Simulation summary

rhombohedral ordered Ga0.625Al0.375Sb (space group R3m, #160) / HLE16 / calculated band-gap energy: 0.3 eV
orthorhombic Al2GaP2N (space group Imm2, #44) / PBEsol / calculated band-gap energy: 0.8 eV
orthorhombic TiSc2Te4 (space group Cmmm, #65) / PBEsol / calculated band-gap energy: 0.0 eV
cubic InNiGe (space group F-43m, #216) / HSE06 / calculated band-gap energy: 0.0 eV
orthorhombic Au6Mg3Ca2Li (space group Cmmm, #65) / HSE03 / calculated band-gap energy: 0.0 eV
Na2HgSiS4 (space group I-42m), -1.5% uniaxial strain along [110] / PBEsol / calculated band-gap energy: 1.3 eV
monoclinic Zn3CdSe2Te2 (space group Cm, #8), (001)-plane biaxial strain: +3.6%, cell clamped out of plane / HSE06 / calculated band-gap energy: 1.3 eV
rhombohedral AlBN2 (space group R3m, #160), at 10 GPa / HSE06 / calculated band-gap energy: 4.2 eV
monoclinic Zn2Be2TeS3 (space group Pm, #6) / HSE06 / calculated band-gap energy: 2.8 eV
rhombohedral Zn2CdMgSe4 (space group R3m, #160) / HSE06 / calculated band-gap energy: 2.0 eV
rhombohedral Al4AuCaGe2 (space group R-3m, #166) / HSE06 / calculated band-gap energy: 0.0 eV
TiSnO4 (space group I-4m2) / AM05 / calculated band-gap energy: 2.3 eV
orthorhombic Al2Sc2AsS3 (space group Imm2, #44) / HSE12 / calculated band-gap energy: 0.0 eV
trigonal Al9NbTi2 (space group P-3m1, #164) / HSE06 / calculated band-gap energy: 0.0 eV
rhombohedral SrBa2H3O3Br3 (space group R3, #146), +2% strain along [11-20], no Poisson relaxation / DD-r2SCANH / calculated band-gap energy: 7.1 eV
cubic InNi3 (space group Pm-3m, #221), -2.4% uniaxial strain parallel to [001] / AM05 / calculated band-gap energy: 0.0 eV; vs measured: unstrained InNi3 (P63/mmc): band gap = 0 eV (a metal, no gap)
tetragonal ordered Cd0.25Zn0.75Se (space group P-4m2, #115), biaxially strained by -1.5% in the (110) plane / DD-r2SCANH / calculated band-gap energy: 2.4 eV; vs measured: Cd0.25Zn0.75Se (alloy, F-43m): band gap = 2.46 eV (film, 15 K, photoluminescence)
cubic ordered Cd0.25Zn0.75O (space group P-43m, #215) / HSE06 / calculated band-gap energy: 1.9 eV; vs measured: Cd0.25Zn0.75O (alloy, P63mc): band gap = 2.46 eV (film, near-band-edge luminescence)
tetragonal AgZn2Nb (space group P4/mmm, #123) / r2SCAN+SOC / calculated band-gap energy: 0.0 eV
trigonal Zn2CaSrSi2 (space group P-3m1, #164) / MS0 / calculated band-gap energy: 0.0 eV
tetragonal ZnCdMg2S4 (space group P-4m2, #115) / HSE06 / calculated band-gap energy: 3.4 eV
cubic Ga7Ag (space group Fm-3m, #225) / HSE12 / calculated band-gap energy: 0.0 eV
tetragonal AgZn (space group P4/nmm, #129) / HSEsol / calculated band-gap energy: 0.0 eV; vs measured: AgZn (phase not stated): band gap = 0 eV (metallic, no gap)
InP (space group P42/mnm) / PBEsol / calculated band-gap energy: 0.7 eV; vs measured: InP (sphalerite, F-43m): band gap = 1.35 eV (at Γ)
monoclinic SnZnCu2Se3Te (space group Cm, #8), biaxially strained by +2.4% in the (001) plane / HSEsol+SOC (remark: doubtful) / calculated band-gap energy: 0.2 eV
rhombohedral Mg3CaC4N8 (space group R-3m, #166) / HSE06 / calculated band-gap energy: 5.0 eV
tetragonal Zr3GeO8 (space group I-42m, #121), biaxially strained by +2% in the (110) plane / rMGGAC / calculated band-gap energy: 4.5 eV
tetragonal Bi2OS2 (space group P4/nmm, #129), (110)-plane biaxial strain: +3%, cell clamped out of plane / HSE06+D3 / calculated band-gap energy: 1.3 eV; vs measured: unstrained Bi2OS2 (tetragonal layered, CeOBiS2 type, P4/nmm): band gap = 0.99 eV (powder, diffuse reflectance)
triclinic AlGaCu2OSe3 (space group P1, #1), fixed Cu2InAlOSe3 cell / evGW0@r2SCAN / calculated band-gap energy: 1.3 eV
KO3Cl phase II (space group R3m, #160) / HSE06 (remark: doubtful: it relaxed to a cell whose proportions differ from the given one's by over 8%) / calculated band-gap energy: 7.2 eV; vs measured: KO3Cl (P21/m): band gap = 8.0 eV (reflection and photoemission yield spectra)
cubic GaCuPdIr (space group F-43m, #216), biaxially strained by -2% in the (001) plane / SOGGA / calculated band-gap energy: 0.0 eV
trigonal Zn3MgSe2Te2 (space group P3m1, #156), biaxially strained by -2.4% in the (0001) plane / PBEsol0 / calculated band-gap energy: 2.2 eV